{"formula": "MgZnO2", "sg": "R3m", "case": "-3% uniaxial strain along [11-20]", "xc": "PET-OMat-S+D3(BJ) (machine-learned potential)", "energy relative to the unstrained structure [meV/atom]": 4.377, "tension-positive uniaxial stress [GPa]": -3.977}
{"formula": "Ti2WPd", "sg": "Immm", "xc": "SevenNet-l3i5 (machine-learned potential)", "volume per atom [Å³/atom]": 16}
{"formula": "Xe (xenon)", "sg": "P63/mmc", "case": "at 4.5 gigapascals", "experiment": "Xe (solid, Fm-3m) at ambient pressure: band gap = 9.28 eV (exciton absorption spectrum)", "xc": "sX-LDA", "theoretical electronic band gap [eV]": 7.2}
{"formula": "Hf2ZrN2", "sg": "R3m", "xc": "PET-MAD-S 1.6 (machine-learned potential)", "VRH shear modulus G [GPa]": 81.22, "modulus of elasticity (Hill average) [GPa]": 211.3, "elastic modulus C11 [GPa]": 340.1, "elastic modulus C12 [GPa]": 79.47, "elastic modulus C13 [GPa]": 97.85, "elastic modulus C33 [GPa]": 364.8}
{"formula": "LiTaN2", "sg": "I-42d", "xc": "HSE06", "enthalpy of formation [eV/atom]": -1.0}
{"formula": "HgSbP", "sg": "Cm", "xc": "HSE06+D3(BJ)", "remark": "doubtful: it includes the strain energy of another functional's geometry", "enthalpy of formation [eV/atom]": 0.2}
{"formula": "La2CoNiO6", "sg": "R-3", "xc": "r2SCAN+rVV10", "magnetic moment [μB per atom]": 0.3}
{"formula": "GeI2 (germanium diiodide)", "sg": "P3m1", "experiment": "GeI2 (P-3m1): band gap = 2.59 eV (optical measurement)", "xc": "rVV10", "theoretical electronic band gap [eV]": 1.8}
{"formula": "CaAl2O4 (monocalcium aluminate)", "sg": "P21/m", "case": "ε_biax = +0.8% in the (001) plane", "xc": "HSE06", "lowest optical phonon frequency at Γ (imaginary shown as negative) [cm⁻¹]": 147.3}
{"formula": "NaAgSe", "sg": "P63/mmc", "xc": "BEEF-vdW", "volume per atom [Å³/atom]": 24}
{"formula": "Mg5S2Se2Te", "sg": "R3m", "xc": "r2SCAN", "enthalpy of formation [eV/atom]": -1.4}
{"formula": "Pt3Au2", "sg": "P-3m1", "xc": "MS0", "theoretical electronic band gap [eV]": 0.0}
{"formula": "NbCdCl4", "sg": "C2/m", "xc": "LDA", "enthalpy of formation [eV/atom]": -1.3}
{"formula": "Sc2GeSe4", "sg": "Fd-3m", "xc": "PBEsol", "theoretical direct band gap [eV]": 0.757}
{"formula": "Hf3GeC", "sg": "Cmcm", "xc": "r2SCAN", "enthalpy of formation [eV/atom]": -0.9}
{"formula": "InAlPAs", "sg": "P3m1", "case": "at 3 gigapascals", "xc": "r2SCAN", "remark": "without LO-TO splitting", "maximum zone-center phonon frequency (no LO-TO splitting) [cm⁻¹]": 434}
{"formula": "RbAg2AuS2", "sg": "C2/m", "xc": "r2SCAN", "shortest Rb–neighbor distance in the first coordination shell [Å]": 3.569, "longest Rb–X distance (X = first-shell neighbor) [Å]": 4.167}
{"formula": "Ti3C2Ta", "sg": "P63/mmc", "xc": "r2SCAN", "DOS near EF (about ±0.4 eV) [states/eV per atom]": 0.577}
{"formula": "Mg4BiSbN6", "sg": "Cm", "xc": "HSE06", "remark": "doubtful: it includes the strain energy of another functional's geometry", "energy relative to the composition-weighted average of Mg2SbN3 and Mg2BiN3 in their Cmc21 forms [meV/atom]": 2.190}
{"formula": "Ti4C5", "sg": "I4/m", "case": "on the lattice of Ti4N5", "xc": "MS-B86bl", "theoretical electronic band gap [eV]": 0.0}
{"formula": "AgAlTe2 (silver aluminium telluride)", "sg": "I-42d", "case": "ε_biax = -1.6% in the (110) plane", "experiment": "unstrained AgAlTe2 (I-42d): band gap = 2.27 eV (300 K, room-temperature measurement quoted from Tell et al.)", "xc": "HISS+SOC", "theoretical direct band gap [eV]": 2.309}
{"formula": "MoSiB4", "sg": "P6/mmm", "xc": "PBEsol", "remark": "without LO-TO splitting", "maximum zone-center phonon frequency (no LO-TO splitting) [cm⁻¹]": 835}
{"formula": "LaFe2Si", "sg": "R-3m", "xc": "MACE-MPA-0 (machine-learned potential)", "remark": "without LO-TO splitting", "maximum zone-center phonon frequency (no LO-TO splitting) [cm⁻¹]": 370}
{"formula": "CrB-type yttrium monosilicide", "sg": "Cmcm", "case": "-4.5% strain applied along the [010] axis", "xc": "LDA", "remark": "without LO-TO splitting", "maximum zone-center phonon frequency (no LO-TO splitting) [cm⁻¹]": 382}